Computed values

rhombohedral InGaAl₂O₆ (space group R3), biaxially strained by -1.6% in the (0001) plane by DFT (PBE) -> ΔE vs. the undeformed cell 7.772 meV/atom, mean in-plane stress σ∥ (positive = tensile) -7.496 GPa
tetragonal PbZnO₂ (space group P4/nmm) by rev-vdW-DF2 -> theoretical density 6.972 g/cc, mean distance to the closest neighbouring atom 2.180 angstrom, a-axis length 4.013 angstrom, c lattice constant 9.007 angstrom, mean distance between the lead site and the 4 closest atoms 2.337 angstrom
hexagonal gallium nitride (space group P-6m2) by SCAN -> density of states within about 0.2 eV of the Fermi energy 0.188 states/eV per atom, average vF 5.182 10⁵ m/s, relative energy vs. the wurtzite polymorph 1002 meV/atom
monoclinic Ti₃VO₈ (space group C2/m) by DFT (PBEsol) -> magnetization M 0.08 Bohr magnetons per atom
orthorhombic silver sulfate by DFT (r2SCAN) -> calculated minimum direct energy gap 1.950 eV
NaCuO (space group P4/mmm) by DFT (PBE) -> Debye temperature (elastic) 400.5 K
orthorhombic WPtSi (space group Pnma) by DFT (r2SCAN) -> density of states within about 0.4 eV of the Fermi energy 0.516 states/eV per atom
TaWSe4 (space group Pmmn), -1% uniaxial strain along [001] by PBE+D3(BJ) -> maximum distance from Se to its first-shell neighbors 2.586 angstrom, avg. transverse strain εT 0.181 %
orthorhombic Sr₄MnVO₈ (space group Cmmm) by PBE+U -> cell volume per atom 13.8 Å³ per atom
hexagonal tantalum diselenide (space group P6₃/mmc), at p = 4 GPa by PBE+D3(BJ) -> density of states within about 0.2 eV of the Fermi energy 0.818 states/eV per atom, Drude plasma energy ħω_p averaged over directions 3.233 eV, intraband plasma energy for polarisation parallel to the basal plane 3.463 eV, unscreened plasma frequency along c 2.715 eV, product of resistivity and electron mean free path, averaged over directions 15.00 10⁻¹⁶ Ω m², product of resistivity and electron mean free path in the ab plane 12.03 10⁻¹⁶ Ω m² [measured: TaSe2 (P63/mmc): plasma energy = 0.746 eV (along c, from the spectral weight below 2,000 cm⁻¹, by infrared reflectivity, on a single crystal); TaSe2 (P63/mmc) at ambient pressure: plasma energy = 0.746 eV (single crystal, along c, polarised reflectivity)]
hexagonal CsLiS (space group P6₃/mmc) by DFT (PBEsol) -> cell volume per atom 27.0 Å³ per atom
orthorhombic ordered Ge₀.₅Si₀.₅O₂ (space group Cmmm), uniaxial [010] strain of +3% by hybrid DFT (HSE06) -> calculated minimum direct energy gap 4.408 eV